AuCuSb2 (P-3m1) by PET-OMat-S (machine-learned potential) => formation energy -0.03 eV per atom
AlB2N3 (Fmm2), at 1 GPa by rVV10 => lowest optical phonon at the zone centre (negative if imaginary) 59.72 cm⁻¹
PtCuSn2 (P-3m1), -1% equibiaxial strain in (0001) by DFT-LDA => density of states within about 0.2 eV of the Fermi level 0.323 states/eV per atom, mean Fermi velocity 10.10 10⁵ m/s, energy relative to the unstrained cell 2.311 meV/atom, mean in-plane stress, positive in tension -1.948 GPa
Ni2RuCuAl2 (P-4m2), at a pressure of 5 GPa by GGA-PBEsol => volume 14.3 Å³ per atom
SnSi4C5 (I-4) by PBE0@PBE => calculated band gap 3.11 eV
NaC12 (P6/mmm) by vdW-DF-cx => formation energy 0.10 eV per atom
hafnium ditelluride (P-3m1), at a pressure of 6 GPa by PBE+D3(BJ) => volume 25.1 Å³ per atom
ZrNb3O8 (Cm) by GGA-PBEsol => density of states within about 0.4 eV of the Fermi level 0.408 states/eV per atom
Mn2SiO4 (Fd-3m) by GGA-PBEsol (remark: not the ground state) => volume 10.4 Å³ per atom; vs experiment: Mn2SiO4 (Pnma): volume 11.62 Å³/atom (diffraction)
rock-salt NbC (Fm-3m) by GGA-PBE (remark: doubtful: differences from other cells or methods may come from unequal k-meshes, smearings or other settings) => formation energy -0.59 eV per atom; vs experiment: formation enthalpy -33.7 kcal/mol, or -0.731 eV/atom (B1, 298 K)
TaVO5 (P2/m) by r2SCAN meta-GGA => volume 15.2 Å³ per atom; vs experiment: TaVO5 (Pnma): volume 16.19 Å³/atom (diffraction)
Sr2ZrGeO6 (Fm-3m) by HSE06@PBE => calculated band gap 6.34 eV
Nb2Ti3N5 (I4/mmm), uniaxial [100] strain of +3%, laterally clamped by rSCAN => density of states within about 0.2 eV of the Fermi level 0.466 states/eV per atom
In3GaN4 (R3m) by WC => volume 14.8 Å³ per atom
SnZnS2 (P4/mmm) by MACE-MPA-0 (machine-learned potential) => formation energy -0.34 eV per atom
HfZrGe2O8 (Pmmm), +1% equibiaxial strain in (001) by GGA-PBE => volume 11.7 Å³ per atom
FeNbSe4, atomically thin sheet by GGA-PBEsol => calculated band gap 0.00 eV
La4LuSc3O12 (P-1), uniaxial [001] strain of +2% by HSE06 hybrid DFT => calculated band gap 5.88 eV
ZrPtS4 (P2/m), +1.5% equibiaxial strain in (100) by GW (G0W0@PBE) => calculated smallest direct gap 1.647 eV
Ru3Co (Cmmm) by GGA-PBE => magnetic moment 0.79 μB per atom
Y2HfTiO7 (Cm) by GGA-PBE => lattice constant a 6.813 Å, lattice constant b 9.515 Å, lattice constant c 5.439 Å, density 4.948 g/cm³, mean distance to the nearest neighbour 1.955 Å
GeSi4 (R-3m), -0.75% uniaxial strain along [1-100] by GFN1-xTB (tight binding) => energy relative to the unstrained cell 0.454 meV/atom, uniaxial stress, positive in tension -0.876 GPa
AgAlSb4O12 (P2/m), +4.5% shear strain between [100] and [010] by GGA-PBEsol => mean distance to the nearest neighbour 1.995 Å, shortest distance from Ag to its first shell of neighbours 2.263 Å, longest distance from Ag to its first shell of neighbours 2.371 Å
SbAlPAs (P3m1) by MACE-MPA-0 (machine-learned potential) (remark: doubtful: it relaxed to a cell whose proportions differ from the given one's by over 8%) => lowest optical phonon at the zone centre (negative if imaginary) 42.06 cm⁻¹
Ag2NiSn (Fm-3m) by DFT-LDA => density of states within about 0.2 eV of the Fermi level 0.485 states/eV per atom, mean Fermi velocity 6.705 10⁵ m/s
TaNbN2 (P-6m2), +2% biaxial strain in the (0001) plane, other dimensions held by revPBE => density of states within about 0.2 eV of the Fermi level 0.208 states/eV per atom, mean Fermi velocity 4.436 10⁵ m/s
Hg5Se4Te (I-4m2), uniaxial [100] strain of +1.5% by MACE-MPA-0 (machine-learned potential) => volume 32.4 Å³ per atom
SiMoN2Cl4 (Amm2) by rev-vdW-DF2 => density 2.423 g/cm³, mean distance to the nearest neighbour 1.934 Å, lattice constant a 5.670 Å, lattice constant b 10.76 Å, lattice constant c 6.603 Å, mean distance from the Cl site to its first shell of neighbours 2.143 Å
YTaO4 (P-4m2), at 2.5 GPa by HSE06@PBE => calculated band gap 4.36 eV; vs experiment: YTaO4 (phase not stated): optical gap 5.1 eV (undoped, absorption and luminescence spectra)
CuGaI4 (I-4), +2.25% equibiaxial strain in (001) by HSEsol => calculated band gap 2.84 eV
Ag2TaNbO6 (R3), (0001) plane strained biaxially by +3.6%, remaining dimensions unchanged by PET-MAD-S 1.6 (machine-learned potential) => energy relative to the unstrained cell 29.89 meV/atom, mean in-plane stress, positive in tension 9.879 GPa
Al2TeSe (R3m) by PBE+D3(BJ) => static dielectric constant 9.5